Simulation summary

Ag-Cu-Al compound AgCuAl<sub>3</sub> (P3m1); PET-OMat-S (machine-learned potential); enthalpy of formation: -0.06 eV/atom
tetragonal BaTiO<sub>3</sub>; HSE; theoretical lowest direct band-gap energy E<sub>dir</sub>: 3.588 eV; vs experiment: smallest direct gap = 3.05 eV (tetragonal, single crystal, 298 K, from k^2 extrapolation, optical absorption edge)
ilmenite MnCoO<sub>3</sub>; SevenNet-0 (machine-learned potential); average volume per atom: 10.0 Å^3/atom
Pb<sub>2</sub>SSe (P3m1); PET-OMAD-S (machine-learned potential); enthalpy of formation: -0.41 eV/atom
scandium aluminum oxide ScAlO<sub>3</sub> (C2/m); WC (remark: doubtful: it includes the strain energy of another functional's geometry); enthalpy of formation: -3.26 eV/atom
spinel CdGa2O4 (Fd-3m), -1% biaxial strain in the (001) plane; RPBE; theoretical lowest direct band-gap energy E<sub>dir</sub>: 2.034 eV; vs experiment: unstrained CdGa2O4 (Fd-3m): band gap = 3.5 eV (powder, diffuse reflectance)
manganese titanium oxide MnTiO<sub>3</sub> (R3c), (0001)-plane biaxial strain: +3%; mBJ; magnetic moment per atom: 0.00 μB per atom
MgAu2Al (P63/mmc), -3% uniaxial strain along [0001]; GGA-PBE; average transverse strain: 0.659 %